Computed values

BEEF-vdW predicts that BeHgZn2Te4 (R3m, rhombohedral) has a lowest Γ-point phonon frequency excluding acoustic modes (imaginary reported as negative) of 18.12 cm⁻¹.

HSE06 predicts that Ga6PSb5 (Pmmm) (remark: doubtful: it includes the strain energy of another functional's geometry) has a heat of formation of 0.19 eV/atom.

MACE-MPA-0 (machine-learned potential) predicts that La6As2P3Te (C2/m, monoclinic) has a B0 of 66 GPa.

MACE-MPA-0 (machine-learned potential) predicts that Na2FeSnSe4 (I-4, tetragonal) (remark: not the ground state) has an arithmetic mean of the Voigt and Reuss shear moduli of 5.32 GPa, an E_Hill of 14.83 GPa, a C11 of 47.70 GPa, a C12 of 25.27 GPa, a C13 of 25.72 GPa and a C33 of 20.91 GPa.

PBEsol gives CdSnSTe (Pm, monoclinic) a crystallographic density Dx of 6.301 g/cm^3 and a ⟨dNN⟩ of 2.707 Å.

GW (G0W0 from HSE06) gives Tl5AuO2Se (P4/mmm) (on the lattice of Cs5AuO2Se) a calculated lowest direct band-gap energy E_dir of 0.436 eV.

GLLB-SC gives TlSe-type TlInS2 a calculated lowest direct band-gap energy E_dir of 2.057 eV. In the lab, TlInS2 (monoclinic layered, C2/c) shows a smallest direct gap of 2.28 eV (300 K, optical measurements).

r2SCAN gives Ti2FePt9 (P4/mmm) (remark: not the ground state) an aggregate shear-wave velocity VS of 2.473 km s⁻¹ and an elastic-constant Debye temperature TD of 334.6 K.

MACE-MPA-0 (machine-learned potential) gives ordered Sr0.5Ca0.5SnO3 (P4/mmm, tetragonal) a lowest Γ-point phonon frequency excluding acoustic modes (imaginary reported as negative) of -127.7 cm⁻¹.

PBEsol predicts that SnSb2O6 (C2/c, monoclinic) has a volume of 12.7 Å³/atom.

r2SCAN predicts that Rb4NiO4 (C2/m, monoclinic) has a lattice parameter a of 9.427 Å, a unit-cell parameter b of 6.435 Å, a unit-cell edge length c of 6.136 Å, a crystallographic density Dx of 4.300 g/cm^3, a ⟨dNN⟩ of 2.251 Å and a lattice parameter β (conventional cell) of 105.4 deg.

HSE06 predicts that V3SiO (Cmcm) has a calculated band gap of 0.00 eV.

r2SCAN+D3(BJ) gives C6H3F3 (C2/c) (at 1.5 GPa) a lowest Γ-point phonon frequency excluding acoustic modes (imaginary reported as negative) of 39.04 cm⁻¹.

Stillinger-Weber (force field) predicts that Cd4HgZnTe6 (P3m1, trigonal) has a volume of 32.9 Å³/atom.

SOGGA11 predicts that Sr2Mn3Bi2O2 (I4/mmm, tetragonal) (spin polarisation off) (remark: doubtful: it includes the strain energy of another functional's geometry) has a ΔE vs. FM start of 616.1 meV per Mn atom.

HSEsol predicts that CI3F3Ge (C2/m, monoclinic) (lattice parameters set to CI3F3Si values) has a calculated lowest direct band-gap energy E_dir of 2.719 eV.